Computed values

When Pb2HfRuO6 [P4mm, #99] is calculated with DFT-PBE (remark: doubtful), the spin polarization near E_F is -46.66 % and the highest spin moment of any atom is 0.965 μ_B.
We ran DFT-PBEsol on LiMgIn2 [F-43m] (at 1.5 GPa) and found that its density of states N(E) averaged over approximately E_F ± 0.2 eV is 0.479 states/eV per atom and its average electron speed at the Fermi level is 9.217 10⁵ m/s.
We ran GFN1-xTB (tight binding) on In4PAs3 [P-43m, #215] (+1.6% uniaxial strain along [111], other dimensions held) and found that its lowest zone-center optical phonon frequency (negative if imaginary) is 26.55 cm⁻¹.
We ran AM05 on ScTaCd2As2 [F222, #22] (on the lattice of ScTaGa2As2) and found that its calculated band gap is 0.00 eV.
We ran DFT (LDA) on ZnIn2S2Se2 [Cmm2, #35] and found that its lowest zone-center optical phonon frequency (negative if imaginary) is 58.13 cm⁻¹.
When Fe4Co3Ni [P4/mmm, #123] is calculated with AM05, the ΔE_f is 0.01 eV atom⁻¹.
We ran DFT-PBEsol on Ti2AgAl5 [P2, #3] and found that its D_calc is 4.358 g cm⁻³, its mean NN distance is 2.746 Å, its a is 4.924 Å, its lattice constant b is 5.582 Å, its c is 4.940 Å and its conventional unit cell angle β is 108.2 deg.
In the lab, unstrained CdTe (F-43m) shows a volume of 34.01 Å³/atom (diffraction). We ran bond-order (force field) on CdTe (-1.2% uniaxial strain along [110]) and found that its atomic volume is 33.9 Å^3/atom.
When Sn3Ge2SiN8 [C2/m] (+2% uniaxial strain along [001]) is calculated with DFT-PBEsol, the a is 10.43 Å, the lattice constant b is 6.052 Å, the c is 6.216 Å, the D_calc is 6.685 g cm⁻³, the mean NN distance is 1.994 Å and the shortest N–X distance (X in the first shell) is 1.951 Å.
We ran DFT-PBE on MnCoPt6 [P4mm, #99] (remark: doubtful: it includes the strain energy of another functional's geometry) and found that its ΔE_f is -0.19 eV atom⁻¹.
When CoNiCu2 [P3m1] (-1.6% biaxial strain in the (0001) plane) is calculated with DFT (LDA), the density of states N(E) averaged over approximately E_F ± 0.2 eV is 0.682 states/eV per atom, the spin polarization near E_F is -33.76 % and the highest spin moment of any atom is 1.532 μ_B.
We ran DFT-PBEsol on ZrCo2 [Fd-3m] (+0.5% biaxial strain in the (001) plane) and found that its density of states N(E) averaged over approximately E_F ± 0.2 eV is 1.254 states/eV per atom, its strain energy E_s is 0.598 meV/atom and its mean biaxial stress (tension positive) is 1.577 GPa.